DFT results

| Compound | Space group | System | Method | Remark | Result | experimental value |
|---|---|---|---|---|---|---|
| CuV2Ti | No. 99 | - | PET-OMat-S (machine-learned potential) | - | volume 14.0 Å³ per atom | - |
| Bi2BaO4 | No. 166 | - | DD-r2SCANH | - | calculated smallest direct gap 4.338 eV | - |
| PbGe3C2 | No. 156 | - | M06-SX | doubtful | density of states within about 0.2 eV of the Fermi level 0.091 states/eV per atom | - |
| NiPtBa2Sb2 | No. 187 | - | DFT (r2SCAN) | - | elastic constant C13 31.02 GPa; elastic constant C33 79.11 GPa; elastic constant C44 25.40 GPa; largest spin moment on one atom 0.412 μB; Poisson's ratio (Hill average) 0.310; longitudinal speed of sound in a polycrystal 3.567 km/s | - |
| In2Ga3As2Bi3 | No. 44 | (001) plane strained biaxially by +1.5%, remaining dimensions unchanged | DFT (r2SCAN) | - | mean distance to the nearest neighbour 2.695 Å; shortest distance from In to its first shell of neighbours 2.696 Å; longest distance from In to its first shell of neighbours 2.898 Å | - |
| delafossite copper aluminum oxide | No. 166 | uniaxial [0001] strain of -1% | LAK | - | volume 10.1 Å³ per atom | unstrained CuAlO2 (R-3m): volume 10.04 Å³/atom (diffraction) |
| Al3Y6O2 | No. 139 | lattice parameters set to Y6In3O2 values | DFT-PBEsol | - | density of states within about 0.4 eV of the Fermi level 0.619 states/eV per atom; shear modulus (Hill average) 29.56 GPa; Young's modulus (Hill average) 75.71 GPa; elastic constant C11 102.8 GPa; elastic constant C12 48.86 GPa; elastic constant C13 35.13 GPa | - |
| Ti4Pb3SrO12 | No. 38 | - | optB88-vdW | - | calculated band gap 1.87 eV | - |
| Ga3In4P3As4 | No. 160 | pressure: 6 GPa | hybrid DFT (HSE06) | - | calculated band gap 1.14 eV | - |
| Cu2GeSTe2 | No. 44 | - | DFT (r2SCAN) | - | lattice constant a 4.182 Å; lattice constant b 12.25 Å; lattice constant c 5.567 Å; density 5.671 g/cm³; mean distance to the nearest neighbour 2.386 Å; shortest distance from Te to its first shell of neighbours 2.549 Å | - |
| Al5Zn3Sr2 | No. 115 | - | DFT (r2SCAN) | - | formation energy -0.28 eV per atom | - |
| zinc selenate | No. 88 | uniaxial strain ∥ [100]: +1.5%, transverse dimensions constant | rev-vdW-DF2 | - | onset of strong absorption (10 per μm) 3.471 eV; reflectance at 589 nm 13.98 %; refractive index at 589 nm 2.194; extinction coefficient at 589 nm 0.001; refractive index at 193 nm 2.106; extinction coefficient at 193 nm 0.518 | - |
| Ti5SSe5Te4 | P3m1 | - | rev-vdW-DF2 | - | volume 23.2 Å³ per atom | - |
| Co5Y2P2 | No. 123 | - | DFT (r2SCAN) | - | net magnetic moment 0.14 μB per atom | - |
| CdLaPO | No. 166 | - | DFT (r2SCAN) | - | hole mass (harmonic mean over directions) 0.468 m_e | - |
| Ba3AsClBr2 | No. 123 | - | r2SCAN+rVV10 | - | mean electron effective mass 0.41 electron masses | - |
| Ru4UB | No. 191 | - | DFT (LDA) | - | net magnetic moment 0.12 μB per atom | - |
| Pd7Ta | No. 225 | - | GFN1-xTB (tight binding) | - | lowest optical phonon at the zone centre (negative if imaginary) -58.52 cm⁻¹ | - |
| ZnNi9As2 | No. 123 | - | hybrid DFT (HSE06) | - | calculated band gap 0.00 eV | - |
| Rh2CrAg | No. 123 | lattice parameters set to MgCrRh2 values | PET-OMat-S (machine-learned potential) | - | bulk modulus 190 GPa | - |
| bismuth selenide | No. 12 | pressure: 3 GPa | r2SCAN+D3(BJ) | - | volume 26.3 Å³ per atom | Bi2Se3 (R-3m) at ambient pressure: volume 28.38 Å³/atom (diffraction) |
| InV3N | No. 63 | - | DFT (r2SCAN) | - | density 6.938 g/cm³; mean distance to the nearest neighbour 2.140 Å; lattice constant a 3.054 Å; lattice constant b 11.22 Å; lattice constant c 7.870 Å; mean distance from the In site to its 8 nearest neighbours 2.813 Å | - |
| antimonselite (antimony selenide) | - | +3% shear, axes [001] and [010] | r2SCAN+D4 | - | calculated band gap 1.14 eV | unstrained Sb2Se3 (orthorhombic, Pnma): band gap 1.2 eV (0 K, approximate) |
| NiCsO2 | No. 63 | ↑↓↑↓ spin stacking of (010) planes | DFT (r2SCAN) | - | net magnetic moment 0.00 μB per atom | - |